Calculated properties

compound	symmetry	system	measured	method	remark	V/N [Å3/atom]
CaWO4	P2/c, #13	biaxial ε∥ = +1.6%, (100) plane	unstrained CaWO4 (I41/a): volume 13.03 Å³/atom (diffraction)	GGA-PBEsol	-	12.9
SrAg2GaS4	I-42m, #121	-	-	r²SCAN	-	21.8
MgCd3Se3S	R3m, #160	-	-	GGA-PBEsol	-	26.8
FeNi5	P4/mmm, #123	-	-	r²SCAN	-	10.7
Na4AuIBrCl	P2/m	-	-	LDA	-	24.8
HfRuRhGa	F-43m	+4.5% biaxial strain in the (001) plane	-	SCAN	-	15.7
AgCd2AlSe4	I-42m, #121	-	-	PET-OMAD-S (machine-learned potential)	-	26.1
PtAsS	Pmn21, #31	-	-	GGA-PBEsol	-	18.1
ZnBiI	Cmcm	-1.6% uniaxial strain along [001]	-	MACE-MPA-0+D3(BJ) (machine-learned potential)	-	34.1
NiCu2Al3	Cmmm, #65	-	-	GGA-PBEsol	-	12.4
Pb3CdS2Se2	R3m, #160	uniaxial strain ε = -3% along [11-20]	-	r2SCANh+SOC	-	26.5
Na2LaScSeS3	Pm	-1% biaxial strain in the (010) plane	-	PET-OMat-S (machine-learned potential)	-	23.6
Y6AlGaC2	Fm-3m, #225	-	-	MACE-MPA-0 (machine-learned potential)	-	22.9
Ca4Ta2O9	P63/m, #176	-	-	GGA-PBEsol	-	13.7
Ag5Pd	R32, #155	-	-	HSE	-	17.2
MgCd2HgTe4	P2/m, #10	-	-	r²SCAN	-	28.2
InSe	C2/m, #12	uniaxial strain ε = -3% along [001]	-	r2SCAN+D3(BJ)	doubtful: it relaxed to a cell whose proportions differ from the given one's by over 8%	26.4
B2CTe	I-42d, #122	-	-	GGA-PBEsol	-	11.3
rutile NbO2	P42/mnm	-	NbO2 (I41/a): volume 11.68 Å³/atom (diffraction)	TM	-	11.8
TaTiSi2As2	P4mm	-	-	HSE	-	15.7
SnCu	P6/mmm	-	SnCu (P63/mmc): volume 19.33 Å³/atom (diffraction)	LDA	-	18.3
Hf4In2CO	P-3m1, #164	-	-	PET-OMat-S (machine-learned potential)	-	17.5
CaCuO2	P4/mmm	+1% biaxial strain in the (100) plane	-	r²SCAN	-	11.8
Ca3ZnO4	Cmmm, #65	uniaxial strain ε = -1.6% along [001]	-	LDA	-	12.1